Crystal & Space group & System & experiment & Method & Remark & Result \\
\hline
InScO$_{3}$ & R32 & -4.5% biaxial strain in the (0001) plane, other dimensions held & - & PBEsol & - & strain energy 78.98 meV atom⁻¹; average in-plane stress (tensile positive) -24.78 GPa \\
Ge & P43212 & - & Ge (Fd-3m): Poisson's ratio 0.28, microindentation hardness 800 kgf/mm² (single crystal), longitudinal speed of sound 5.41 km/s, transverse speed of sound 3.1 km/s (293 K) & PW91 & - & elastic tensor component C$_{33}$ 73.31 GPa; elastic tensor component C$_{44}$ 42.76 GPa; ν$_{H}$ 0.185; empirically estimated Vickers hardness 6.232 GPa; polycrystalline longitudinal sound velocity 4.389 km s⁻¹; S-wave velocity of the polycrystalline material 2.729 km s⁻¹ \\
V$_{3}$IrO$_{8}$ & C2/m & - & - & MACE-MPA-0 (machine-learned potential) & - & cell volume per atom 10.6 Å³ per atom \\
LiNbO3-type MgSiO$_{3}$ & - & +2.4% biaxial strain in the (0001) plane, other dimensions held & - & r2SCAN & - & conduction-band effective mass 0.41 m_e \\
Mo$_{2}$Si$_{5}$C$_{7}$ & R3m & at 8 GPa & - & PBEsol & - & cell volume per atom 10.6 Å³ per atom \\
Ga$_{2}$Pt$_{2}$TiSr & Imm2 & - & - & PET-OMAD-S (machine-learned potential) & - & formation enthalpy -0.65 eV atom⁻¹ \\
HgTiNSb & P3m1 & - & - & PBE & - & formation enthalpy 0.18 eV atom⁻¹ \\
2H-ZnS & - & +2.4% uniaxial strain along [11-20] & - & r2SCAN & - & lowest zone-center optical phonon frequency (negative if imaginary) 71.63 cm⁻¹ \\
Br₂MoP₂W & P6̄m2 & at 2 GPa & - & rev-vdW-DF2 & - & (V − V$_{0}$)/V$_{0}$ -2.794 % \\
VWHf$_{2}$O$_{8}$ & Cmmm & - & - & LDA & - & DOS near E$_{F}$ (about ±0.4 eV) 0.516 states/eV per atom; spin polarisation near the Fermi level 47.68 %; maximum spin magnetic moment on a single atom 2.217 μ_B \\
ferroelectric LiNbO3 & R3c & - & smallest direct gap 4.12 eV (optical absorption) & PBEsol & - & calculated smallest direct gap 3.499 eV \\
SrPbZr2O6 & Pmm2 & - & - & LDA & doubtful: it includes the strain energy of another functional's geometry & formation enthalpy -3.20 eV atom⁻¹ \\